With DFT (PBEsol), we obtain for monoclinic GaSbTa2O8 (space group P2) a mean electronic relative permittivity of 6.219 and a long-wavelength refractive index (mean over directions) of 2.494.
With HSE06 hybrid DFT, we obtain for Ca2Al7GaO14 (space group P1) a calculated band gap of 5.64 eV.
As measured, unstrained CaCO3 (R-3c) has a thermal conductivity of 3.2 W/(m K) (313 K, Colora Thermoconductometer) and a thermal conductivity of 0.046 W/(cm K), or 4.6 W/(m K) (single crystal, in the basal plane, at 273 or 293 K). As measured, unstrained CaCO3 (calcite, R-3c) has a thermal conductivity of 5.44 W/(m K) (single crystal, along c, 273 K). With r2SCAN meta-GGA, we obtain for calcite CaCO3 (space group R-3c) (+1.5% (10-10) biaxial strain) a lowest optical phonon at the zone centre (negative if imaginary) of 98.82 cm⁻¹, a mean lattice thermal conductivity at 300 K of 3.123 W/(m K), a lattice thermal conductivity across the c axis at 300 K of 3.101 W/(m K), a lattice thermal conductivity along the c axis at 300 K of 3.165 W/(m K) and a mean lattice thermal conductivity at 300 K with a single isotope of each element of 3.137 W/(m K).
With r2SCAN+rVV10, we obtain for orthorhombic SrAlGaPo4 (space group I222) a calculated band gap of 0.45 eV.
With DFT (PBEsol), we obtain for tetragonal Nb8AlGaGe2 (space group P422) a density of states within about 0.4 eV of the Fermi level of 0.723 states/eV per atom, a shear modulus (Hill average) of 98.37 GPa, a Young's modulus (Hill average) of 250.6 GPa, an elastic constant C11 of 291.1 GPa, an elastic constant C12 of 123.8 GPa and an elastic constant C13 of 139.9 GPa.
With PET-OMAD-S (machine-learned potential), we obtain for rhombohedral La2Ge2Se (space group R-3m) a formation energy of -1.24 eV per atom.
With MACE-MPA-0 (machine-learned potential), we obtain for tetragonal Ba2Pd (space group I4/mmm) (lattice fixed to that of Sr2Pd) (remark: without LO-TO splitting) a highest zone-center phonon frequency of 109 cm⁻¹.
Calculations on K2GeCl6 (space group I4/m) (+3% shear strain between [100] and [001]) with DFT (PBEsol) (remark: without LO-TO splitting) yield a highest zone-center phonon frequency of 307 cm⁻¹.